A nanosheet of BiSbTe₃ (+1.5% biaxial strain in its plane) was studied in PBEsol+D3 (remark: doubtful), where its ionization potential equals 5.18 eV.
Within PET-OMAD-S (machine-learned potential), Ag5Hg (P3m1) is found to have a volume of 17.4 Å^3/atom.
Experimentally, unstrained NaF (Fm-3m) has a volume of 12.44 Å³/atom (303 K, diffraction). Within PET-OMat-S+D3(BJ) (machine-learned potential), rocksalt NaF (#225) (+1% biaxial strain in the (111) plane) is found to have a volume of 12.5 Å^3/atom.
In the lab, AlSb (F-43m) shows a band gap of 1.58 eV (indirect). Within LDA, AlSb is found to have a theoretical bandgap of 1.16 eV.
Within PET-MAD-S 1.6 (machine-learned potential), trigonal CdSnSeTe (#156) is found to have a volume of 34.2 Å^3/atom.
In experiments on CaSi2 (Cc type, tetragonal), the band gap is 0 eV (a metal, no gap). cubic CaSi₂ (#225) was studied in r2SCAN, where its theoretical bandgap equals 0.00 eV.
In experiments on Sb (R-3m), the bulk modulus is 39.8 GPa. Within PBEsol, simple cubic Sb is found to have a B0 of 65 GPa.
trigonal PtSeTe (#156) (+1% uniaxial strain along [1-100]) was studied in r²SCAN+D3(BJ), where its ⟨ε⊥⟩ equals -0.398 %.
Within LDA, a nanosheet of NbMoO₄ (+1.2% biaxial strain in its plane) is found to have a density of electronic states g(E) within roughly 0.2 eV on either side of the Fermi level of 0.319 states/eV per atom.
Within PBE, orthorhombic Nb₃Mo₂CN₄ (#38) is found to have a volume of 10.7 Å^3/atom.
Within GFN1-xTB (tight binding), tetragonal Pb₃CdTe₄ (#123) is found to have a volume of 29.9 Å^3/atom.
Within PBE+D3(BJ), trigonal ordered InSe₀.₅S₀.₅ (#164) is found to have a me* of 0.10 mₑ.